Simulation summary

In the lab, unstrained FeGa3 (tetragonal, P42/mnm) shows a = 6.267, c = 6.56 Å (powder XRD). FeGa3 (P42/mnm) (+1% biaxial strain in the (001) plane) was studied in DFT (r2SCAN), where its lattice parameter a equals 6.248 angstrom, its lattice parameter c equals 6.420 angstrom, its mass per unit volume equals 7.023 g/cm3, its avg. NN distance r$_{NN}$ equals 2.365 angstrom, its minimum first-shell coordination distance d$_{min}$ of Fe equals 2.357 angstrom and its maximum first-shell bond length around iron equals 2.775 angstrom. Cd$_4$SiS$_6$ (Cc) (+3% shear strain between [010] and [001]) was studied in DFT-PBEsol, where its avg. NN distance r$_{NN}$ equals 2.340 angstrom, its minimum first-shell coordination distance d$_{min}$ of Si equals 2.111 angstrom and its maximum first-shell bond length around silicon equals 2.143 angstrom.